Calculated properties

| crystal | space group | case | lab value | theory | remark | calculated E_gap [eV] |
|---|---|---|---|---|---|---|
| Ir-Ni compound Ir2Ni | Pnma | (001) face, d_slab = 15.8 Å | - | HISS | - | 0.00 |
| Pd4CuAl3 | P4/mmm | (110) surface, 10.7 Å film | - | HSE06 | - | 0.00 |
| TaNb2C3 | P4/nmm | (100) surface, 9.4 Å film | - | HISS+SOC | - | 0.00 |
| RuNi2Cu2Al5 | P4/mmm | (110) surface, 8.4 Å film | - | HSE06 | - | 0.00 |
| Ti5Ru4Zn | P4/mmm | (101) surface, 9.0 Å film | - | r2SCAN+rVV10 | - | 0.00 |
| Rh-Cu-Zn compound Rh3CuZn2 | Cmmm | (010) face, d_slab = 12.6 Å | - | HISS | - | 0.00 |
| V-Pd-Ag compound VPd2Ag | P4/mmm | (110) face, d_slab = 9.8 Å | - | HSE06 | - | 0.00 |
| Y2Fe3Al | P63/mmc | (10-10) surface, 4.5 Å film | - | PBEsol+SOC | - | 0.00 |
| sodium barium ruthenium oxide NaBa2RuO6 | Fm-3m | (110) face, d_slab = 11.6 Å | - | HSE06 | doubtful | 0.79 |
| Ag5Ga4 | I4/mmm | (110) surface, 14.0 Å film | - | HSE06 | - | 0.00 |
| tantalum nickel telluride TaNi2Te2 | Pnma | sheet, 1 monolayer | - | r2SCAN+D3(BJ) | - | 0.00 |
| Ta-Nb-Ru compound Ta2Nb2Ru | I4/mmm | (110) face, d_slab = 4.5 Å | - | vdW-DF3-opt1 | - | 0.00 |
| Nb3Hf2C2N3(100) surface | C2/m | d_slab = 18.4 Å | - | HSE06 | - | 0.00 |
| Nb2BAs | P63/mmc | (11-20) surface, 8.4 Å film | - | HSE06 | - | 0.00 |
| ytterbium iron germanide YbFe4Ge2 | P4_2/mnm | (100) face, d_slab = 7.1 Å | - | rMS-RPBEl | 4f levels left out | 0.00 |
| vanadium niobium oxide VNbO4 | P2/c | (001) face, d_slab = 7.5 Å | - | v2-sregTM | - | 0.30 |
| zirconium platinum selenide ZrPtSe4 | C2/m | sheet, 1 monolayer | - | rVV10 | - | 0.64 |
| sodium lithium lead antimonide Na2Li2PbSb2 | R-3m | - | - | HISS+SOC | - | 0.71 |
| ordered MgSe0.5Te0.5(11-20) surface | R-3m | d_slab = 8.0 Å | - | PBEsol+D4 | - | 1.06 |
| Janus SnSSe | P3m1 | sheet, 2 layers | SnSSe (alloy, P-3m1): band gap = 1.59 eV (nanostructure, diffuse reflectance) | r2SCAN+D3(BJ) | - | 1.14 |
| iridium tin selenide IrSnSe | P2_1/c | - | - | LDA | - | 0.48 |
| PuNiC2 | Amm2 | - | - | HSE03 | - | 0.00 |
| SrPdZnGa2 | I-4m2 | - | - | PBEsol | - | 0.00 |
| LiBaInCl6 | P312 | - | - | HSE06 | - | 5.17 |